DFT results

r2SCAN+rVV10 run on manganese bismuth telluride (Bi2MnTe4) (R-3m, no. 166) finished: volume = 31.9 Å³ per atom [observed: volume = 31.69 Å³/atom (diffraction)]
DFT-r2SCAN run on RuThSi2 (P21/m, no. 11) finished: volume = 18.6 Å³ per atom
DFT-r2SCAN run on CoMn (Pm-3m, no. 221) finished: volume = 11.5 Å³ per atom
DFT-r2SCAN run on Cr3Pt (Pm-3n) finished: volume = 13.9 Å³ per atom [observed: volume = 13.03 Å³/atom (diffraction)]
DFT-r2SCAN run on Cd3Li2O4 (C2/m, no. 12) finished: volume = 12.4 Å³ per atom
r2SCAN+rVV10 run on BeMgSi2P4 (I-4, no. 82) finished: volume = 18.7 Å³ per atom
DFT-r2SCAN run on Th4Ge3N2 (I4/mmm, no. 139) finished: volume = 22.9 Å³ per atom
DFT-r2SCAN run on Rh3Cr (Pm-3m, no. 221) finished: volume = 13.6 Å³ per atom
DFT-r2SCAN run on Mg6Ge2Si (Immm, no. 71) finished: volume = 21.3 Å³ per atom
DFT-r2SCAN run on Rh6La2B (Fm-3m, no. 225) finished: volume = 16.2 Å³ per atom
DFT-r2SCAN run on NbErSi (P4/nmm, no. 129) finished: volume = 20.3 Å³ per atom
r2SCAN+rVV10 run on ordered Hf0.75Zr0.25O2 (I-42m, no. 121) finished: volume = 11.0 Å³ per atom
DFT-r2SCAN run on orthorhombic MgGeN2 (Pna21) finished: volume = 11.8 Å³ per atom
DFT-r2SCAN run on Cu2ZrP2 (P-3m1, no. 164) finished: volume = 15.4 Å³ per atom
DFT-r2SCAN run on Mn3Hf (P3m1, no. 156) finished: volume = 15.6 Å³ per atom
DFT-r2SCAN run on Sc5Bi3 (Pnma) finished: volume = 24.7 Å³ per atom